First-principles data

formula	space group	case	theory	remark	result	lab value
CeMg2Si2-type BaPd2As2	-	-	PBEsol	-	lowest optical phonon at the zone centre (negative if imaginary) 81.00 cm⁻¹; resistivity from phonons at 300 K (in the basal plane) 33.74 μΩ cm; resistivity from phonons at 300 K (along c) 68.63 μΩ cm; electron-phonon coupling constant λ 0.711; electrons' mean free path at 300 K 5.848 nm	-
potassium gallium tin sulfide (KGaSnS4)	I-4, No. 82	-	MACE-MPA-0 (machine-learned potential)	-	lowest optical phonon at the zone centre (negative if imaginary) 67.61 cm⁻¹	-
Ni-In compound NiIn2	I4/mcm, No. 140	-	HSE06	without LO-TO splitting	highest zone-center phonon frequency 200 cm-1	-
MoPt2-type WPt2	-	-2.25% uniaxial deformation along [100]	HSE06	-	density of states within about 0.2 eV of the Fermi level 0.426 states/eV per atom; mean Fermi velocity 7.040 10⁵ m/s	-
W-Ru compound W3Ru	Immm, No. 71	lattice parameters set to V3Ru values	r2SCAN	-	density of states within about 0.2 eV of the Fermi level 0.658 states/eV per atom; mean Fermi velocity 5.550 10⁵ m/s	-
Ti-Cu compound Ti2Cu	I4/mmm, No. 139	-	r2SCAN	-	volume 15.2 Å³/atom	-
Ba-Zn-Al compound Ba2ZnAl	R3m, No. 160	-	PET-OMAD-S (machine-learned potential)	without LO-TO splitting	highest zone-center phonon frequency 239 cm-1	-
Cd6SSe2Te3	P3m1, No. 156	-	WC	doubtful: it includes the strain energy of another functional's geometry	formation energy -0.43 eV/atom	-
La-Sc-Mg compound LaSc2Mg3	P4/mmm, No. 123	-	rMS-RPBEl	-	density of states within about 0.2 eV of the Fermi level 1.074 states/eV per atom	-
Zr3TiN2	Amm2	-	TM	-	formation energy -1.33 eV/atom	-
Nb-Ru-Ni compound Nb2RuNi	P4/mmm, No. 123	-	PET-OMat-S (machine-learned potential)	-	bulk modulus 204 GPa	-
Mg-La-Sc-In compound MgLaScIn	Imm2, No. 44	-	HSE06	-	volume 26.5 Å³/atom	-
tantalum oxide (Ta6O)	C2/m, No. 12	ε_biax = -2.4% in the (001) plane	r2SCAN	-	lattice constant a 4.760 Å; lattice constant b 9.411 Å; lattice constant c 4.987 Å; density 16.46 g/cm³; mean distance to the nearest neighbour 2.157 Å; shortest distance from Ta to its first shell of neighbours 2.055 Å	-
FeRuGa6	Pmn21	-	HSE06	-	highest zone-centre vibration of the computed cell 334.3 cm⁻¹; energy of mixing from FeGa3 and RuGa3 in the P42/mnm structure 4.837 meV/atom	-
HfSi5C6	R3	+1.5% biaxial strain in the (0001) plane	r2SCAN	-	volume 11.4 Å³/atom	-
Ca-Cu-In compound CaCu4In	F-43m, No. 216	+1.5% uniaxial deformation along [001]	PET-OMat-S (machine-learned potential)	-	energy relative to the unstrained cell 0.916 meV/atom; uniaxial stress, positive in tension 1.213 GPa	-
rubidium silver telluride (RbAgTe)	P-6m2, No. 187	-	r²SCANh	-	calculated band gap 1.27 eV	-
Rh6ZnAgGa4	I4/mmm	-	PET-OMat-S (machine-learned potential)	-	shear modulus (Hill average) 72.60 GPa; Young's modulus (Hill average) 190.7 GPa; highest zone-centre vibration of the computed cell 237.3 cm⁻¹; energy of mixing from Rh3ZnGa2 and Rh3AgGa2 in the P4/mmm structure 10.80 meV/atom; Poisson's ratio (Hill average) 0.313; longitudinal speed of sound in a polycrystal 5.078 km/s	-
zirconium titanium molybdenum silicide (ZrTiMo2Si2)	P4mm, No. 99	-	r2SCAN	-	formation energy -0.58 eV/atom	-
ZnAlGaSe2STe	P1, No. 1	-	PBEsol	-	transverse speed of sound in a polycrystal 2.287 km/s; elastic Debye temperature 260.8 K	-
ferroelectric LiNbO3	R3c	-	PET-OMat-S (machine-learned potential)	without LO-TO splitting	highest zone-center phonon frequency 851 cm-1	LiNbO3 (R-3): highest zone-centre phonon = 738 cm⁻¹ (powder, Raman scattering)
Ba2SiGe	Amm2	-	PBEsol	doubtful	mean Fermi velocity 2.850 10⁵ m/s	-
ε-Ti2N	P42/mnm	-1% biaxial strain in the (110) plane	MACE-MPA-0 (machine-learned potential)	-	lowest optical phonon at the zone centre (negative if imaginary) 94.12 cm⁻¹	-
Sr-Pd-Zn compound SrPdZn	P-6m2, No. 187	-	AM05	-	density of states within about 0.2 eV of the Fermi level 0.427 states/eV per atom; mean Fermi velocity 6.681 10⁵ m/s	-
MgZn5Se4Te2	P3m1, No. 156	-	HSE06	-	volume 25.6 Å³/atom	-
La-Pd-Al compound LaPd2Al	R-3m, No. 166	-	r2SCAN	-	volume 20.9 Å³/atom	-
Zr-Co-Al compound ZrCo2Al	I4/mmm, No. 139	-	r2SCAN	-	density of states within about 0.4 eV of the Fermi level 0.424 states/eV per atom; spin polarisation near the Fermi level 59.77 %; largest spin moment on one atom 0.797 μB	-
Sc-Hf-Ti-In compound Sc4HfTiIn6	I4/mmm, No. 139	ε_biax = +0.75% in the (001) plane	PBEsol	-	volume 21.0 Å³/atom	-
stibnite antimony sulfide	Pnma, No. 62	ε_biax = +3% in the (001) plane	LDA	-	energy relative to the unstrained cell 8.931 meV/atom; mean in-plane stress, positive in tension 2.010 GPa	-
strontium bismuth scandium oxide (SrBi2Sc2O7)	R32, No. 155	-	r2SCAN	-	lowest optical phonon at the zone centre (negative if imaginary) -31.91 cm⁻¹; mean electronic relative permittivity 3.577; long-wavelength refractive index (mean over directions) 1.891; birefringence (extraordinary less ordinary index) -0.136	-
α-Hg3S2Cl2	-	-	HSE06	-	volume 27.1 Å³/atom	volume = 25.52 Å³/atom (diffraction)
potassium sodium lithium selenide (KNaLi2Se2)	P4mm, No. 99	-	HSE06	-	calculated smallest direct gap 3.142 eV	-